DFT results

GW (G₀W₀@r²SCAN) gives S [Pnnm] (-3% biaxial strain in the (001) plane) a calculated band-gap energy of 3.4 eV. Measurements on unstrained S (Fddd) find a band gap of 2.6 eV (300 K).
PBEsol+SOC gives FeCu [P4/mmm, #123] a density of states N(E) averaged over approximately EF ± 0.2 eV of 0.994 states/eV per atom, a largest local magnetic moment (spin contribution) of 2.436 μ_B and a maximum on-site orbital magnetic moment (absolute value) of 0.054 μ_B. In the lab, Fe0.5Cu0.5 (alloy, Fm-3m) shows an ordered moment of 2.35 μB (for Fe, low-temperature saturation magnetization).
PET-OMat-S (machine-learned potential) predicts that MnAg2 [C2/m, #12] has an atomic volume of 17 Å³/atom.
DFT (r2SCAN) predicts that Sr5Mn5O13 [P4/m, #83] (remark: not the ground state) has a lattice constant a of 8.623 Å, a c-axis lattice parameter of 3.812 Å, a mass density of 5.394 g/cc and a mean nearest-neighbour distance of 2.061 Å. Measurements on it find a = 8.615, c = 3.81 Å (293 K, diffraction).
DFT (LDA) gives VCu [Pm-3m] an atomic volume of 12 Å³/atom.
DFT (PBEsol) predicts that magnesium metatitanate (MgTiO3) [R-3, #148] (R-3 order with 62% unlike pairs) has a ΔHf of -3.0 eV atom⁻¹. In experiments on MgTiO3 (geikielite, rhombohedral, R-3), the formation enthalpy is -1573 kJ/mol (298 K).
DFT (r2SCAN) gives NaBaHfNbO6 [F-43m] an atomic volume of 13 Å³/atom.
HSE06+D3(BJ) predicts that SnPd2Te3Se3 [P3m1, #156] has a density of states N(E) averaged over approximately EF ± 0.2 eV of 0.378 states/eV per atom.
hybrid DFT (HSE06) gives LaYbH2O4 [Pm] (-1.6% biaxial strain in the (100) plane) an atomic volume of 12 Å³/atom.
PBEsol+SOC predicts that Fe10SnPb [C2/m, #12] has a magnetic moment per atom of 2.0 μB/atom.
DFT (r2SCAN) gives Y6Ag4AlGa [C2/m, #12] (+0.8% biaxial strain in the (010) plane) a density of states N(E) averaged over approximately EF ± 0.4 eV of 0.732 states/eV per atom, a strain-induced change in total energy of 1.182 meV atom⁻¹ and a half-trace of the in-plane stress tensor (compression negative) of 0.886 GPa.
DFT (LDA) gives Ag12In3Bi [Im-3m, #229] (-3.6% uniaxial strain along [001]) (remark: doubtful: the k-mesh, or the interpolation on it, may be too coarse) a density of states N(E) averaged over approximately EF ± 0.4 eV of 0.311 states/eV per atom.
DFT (PBEsol) gives MoNi4 [R-3m, #166] (on the lattice of MoPd4) an elastic stiffness constant C13 of -12.60 GPa, an elastic stiffness constant C33 of 66.92 GPa, an elastic stiffness constant C44 of 32.25 GPa, a largest local magnetic moment (spin contribution) of 0.707 μ_B, a νH of 0.257 and a longitudinal sound velocity vl (polycrystalline) of 2.687 km s⁻¹.
PET-OMat-S (machine-learned potential) predicts that Ru4Cu3Ag2 [Imm2, #44] has a ΔHf of 0.4 eV atom⁻¹.
r²SCAN-L gives Pd5Si2 [C2/c] a density of states N(E) averaged over approximately EF ± 0.4 eV of 0.325 states/eV per atom.
WC gives ScAgZnAl [F-43m, #216] a density of states N(E) averaged over approximately EF ± 0.2 eV of 0.311 states/eV per atom and an average band velocity magnitude at EF of 7.776 10⁵ m/s.
CHGNet 0.3.0 (machine-learned potential) gives NaRuBiSbO6 [R3, #146] (+2.4% biaxial strain in the (0001) plane) an atomic volume of 14 Å³/atom.
PBEsol+D3 predicts that MgAl2O4 [Cmcm] (remark: doubtful: it includes the strain energy of another functional's geometry) has a ΔHf of -3.0 eV atom⁻¹. Measurements on MgAl2O4 (spinel, Fd-3m) find a formation enthalpy of -2310.4 kJ/mol (298 K).
optB88-vdW predicts that NbRuIrCu [Pmmm] (+1.2% biaxial strain in the (001) plane) has a density of states N(E) averaged over approximately EF ± 0.2 eV of 0.954 states/eV per atom, an average band velocity magnitude at EF of 2.860 10⁵ m/s, a strain-induced change in total energy of 4.111 meV atom⁻¹ and a half-trace of the in-plane stress tensor (compression negative) of 3.841 GPa.
r²SCAN+D3(BJ) predicts that rhombohedral bismuth(III) selenide (-1% uniaxial strain along [11-20]) has a strain-induced change in total energy of 0.608 meV atom⁻¹ and a uniaxial tensile stress (negative in compression) of -0.659 GPa.
PET-MAD-S 1.6 (machine-learned potential) gives tungsten digermanide (WGe2) [I4/mmm, #139] (+1.2% biaxial strain in the (001) plane) an atomic volume of 15 Å³/atom.
GLLB-SC predicts that carbon ditelluride (CTe2) [Pbcn, #60] (at 1.5 GPa) has an average electron effective mass of 0.49 m_0.
DFT (r2SCAN) gives Sc4W3S [Cmmm] a ΔHf of 0.3 eV atom⁻¹.
hybrid DFT (HSE06) gives aluminium titanate (Al2TiO5) [Pnnm, #58] a calculated minimum vertical band gap of 5.643 eV.
DFT (r2SCAN) gives Mg2VO3 [Immm, #71] an average electron effective mass of 0.39 m_0.
DFT (r2SCAN) gives CoCu4In3 [P3m1, #156] an atomic volume of 16 Å³/atom.
HISS predicts that SnSeTe [Immm] (at 4.5 GPa) has a calculated band-gap energy of 0.0 eV.
hybrid DFT (HSE06) predicts that 1T-platinum ditelluride (+1% biaxial strain in the (0001) plane) has a density of states N(E) averaged over approximately EF ± 0.2 eV of 0.301 states/eV per atom, a strain-induced change in total energy of 2.566 meV atom⁻¹ and a half-trace of the in-plane stress tensor (compression negative) of 1.744 GPa.
DFT (r2SCAN) gives ScVSb [I4/mmm] a bulk modulus B0 of 109 GPa.
DFT (PBEsol) gives Cd2Zn3S2Se3 [Imm2, #44] an atomic volume of 23 Å³/atom.
HSE06+D3 predicts that nitrogen (N) [P6_3/mmc, #194] (-1% biaxial strain in the (0001) plane) has an average electron effective mass of 1.54 m_0.
vdW-DF3-opt2 gives Cu2V2Se3S3 [Pm] an atomic volume of 18 Å³/atom.